Within r2SCAN meta-GGA, Na3PO4 (P-43n) is found to have a mass density of 2.66 g cm⁻³ and a cohesive energy per atom of 4.57 eV/atom. Experimentally, Na3PO4 (P-421c) has a cohesive energy of 3550.7 kJ/mol (298 K).
Zr16Al4C13S7 (P3m1) was studied in r2SCAN meta-GGA, where its mass density equals 5.46 g cm⁻³, its energy relative to competing phases equals 72 meV/atom, its cohesive energy per atom equals 6.79 eV/atom and its N(E_F) equals 0.14 per eV per atom.
the Ni5Zn4Ge2 (116) surface (Immm) was studied in RPBE (remark: on (116), O next to Ni and Zn, H to Ge and Ni), where its RPBE energy of H2O fragments coadsorbed on neighboring sites equals 0.34 eV.
Y2HfS5 (Pnma) was studied in DD-RSH-CAM with spin-orbit coupling, where its theoretical electronic band gap equals 2.1 eV.
Within RPBE against the same mixture relaxed again, SrBeSi (P6_3/mmc) (compare: mixture) is found to have an E_RPBE(compound) − E_RPBE(competing-phase mixture) of 46 meV/atom.
Within r2SCAN+U, ZnCo2O4 (Fd-3m) is found to have a theoretical electronic band gap of 2.6 eV. In the lab, ZnCo2O4 (Fd-3m) shows an optical gap of 2.26 eV (film, optical transmission).
Within HSE06 hybrid DFT, LaMoO5 (P2_1/c) is found to have a theoretical electronic band gap of 3.7 eV.
ScZr5N6 (C2/m) was studied in r2SCAN meta-GGA, where its modulus of rigidity equals 163 GPa and its Young's modulus equals 404 GPa.